* Cd3HgS2Se2 in Cm, (010) surface, 6.5 Å film: PBE+D3 electron affinity 4.23 eV
* ordered AlP0.2As0.8(11-20) surface in R3m, slab thickness = 6.0 Å: DFT (PBE) ionization potential 5.39 eV
* ordered Sn0.125Si0.875(010) surface in Cmm2, 19.0 Å slab, dangling bonds saturated with H: PW91 ionization potential 4.32 eV
* W2SSe3 in P2/m, sheet, 2 layers: DFT-LDA theoretical band gap 1.28 eV
* baddeleyite-type HfO2, neutral O vacancy defect (4-fold site), periodic cell with 24 atoms: HSE06@PBE theoretical widest gap near the Fermi level 3.061 eV, theoretical gap between filled and empty levels 2.317 eV [experimental value: undoped HfO2 (monoclinic, P21/c): band gap 5.8 eV]
* ordered W0.25Mo0.75N in P-6m2, N-site O (next to 3 Mo and 3 W), 25% O substitution: DFT (PBE) density of states within about 0.4 eV of the Fermi level 0.476 states/eV per atom
* ordered KCl0.6Br0.4(100) surface in C2/m, slab thickness = 13.3 Å: HSE06@PBE theoretical smallest direct gap 5.122 eV
* BN in P-6m2: rVV10 shear modulus (Hill average) 92.80 GPa, Young's modulus (Hill average) 226.8 GPa, elastic constant C11 864.8 GPa, elastic constant C12 190.6 GPa, elastic constant C13 -1.11 GPa, elastic constant C33 36.45 GPa [experimental value: BN (cubic, F-43m): shear modulus 405 GPa (polycrystal, 298 K); BN (hexagonal, P63/mmc): Young's modulus 33.9 GPa (ceramic, 297 K, hot-pressed, 97% BN, perpendicular to molding pressure)]
* skutterudite RhSb3, Sb-site Pb, 8.33% Pb substitution: r2SCAN meta-GGA lattice constant a 9.346 Å, mean distance from the doped site to its 4 nearest neighbours 2.853 Å, change in volume per atom 1.097 %
* wurtzite InAs in P6_3mc: WC theoretical band gap 0.00 eV [experimental value: InAs (wurtzite, P63mc): band gap 0.48 eV (nanostructure, 10 K, polarized photocurrent spectroscopy)]
* NbO in Pm-3m, Se substituting for O, 1 in 12: DFT (PBE) density of states within about 0.4 eV of the Fermi level 0.435 states/eV per atom
* 4H-ZnS: DFT (PBEsol) lattice constant a 3.784 Å, lattice constant c 12.39 Å [experimental value: a = 3.814, c = 12.46 Å (4H)]